Calculated properties

Q: What does DFT (PBE) give for smithsonite (ZnCO3) [R-3c]?
A: The wavenumber of the lowest-lying optical phonon at the Brillouin zone centre (negative if imaginary) is 139.0 cm-1, the average ε∞ is 3.415, the mean long-wavelength refractive index is 1.848 and the Δn (ne − no) is -0.255.
When it is measured, the refractive index is 1.7 and the size of the birefringence is 0.23 (smithsonite, at 589 nm).

Task: estimate the DFT (PBEsol) result for ScCuCo2S4 [P4/mmm] (remark: doubtful: it includes the strain energy of another functional's geometry).
Answer: E_form -0.53 eV per atom

Task: estimate the PET-MAD-S 1.6 (machine-learned potential) result for Sn2Pb2RbCsO7 [P3] (ε = +3% along [1-100], all other strain components zero).
Answer: strain energy per atom 4.300 meV/atom and uniaxial tensile stress (negative in compression) 2.164 GPa

Q: What does PET-OMAD-S (machine-learned potential) give for pyrite-type rhodium diselenide (remark: doubtful: it includes the strain energy of another functional's geometry)?
A: The E_form is -0.46 eV per atom.

Q: What does r2SCAN meta-GGA give for BiTh2N2 [I4/mmm] (at 2 gigapascals)?
A: The atomic volume is 22.8 Å³/atom.
When BiTh2N2 (I4/mmm) at ambient pressure is measured, the volume is 22.62 Å³/atom (diffraction).

Q: What does PBE+D3(BJ) give for GaSb3SeTe5 [Pm]?
A: The E_form is -0.17 eV per atom.

Q: What does MACE-MPA-0 (machine-learned potential) give for MgCuLa2 [P4/mmm]?
A: The E_form is -0.12 eV per atom.

Task: estimate the GFN1-xTB (tight binding) result for gamma-silicon nitride [Fd-3m] (biaxially strained by -2.4% in the (001) plane).
Answer: effective mass of electrons 1.02 m_e
Measurements on Si3N4 (amorphous) find an electron mass of 0.5 m_e (film, approximate value).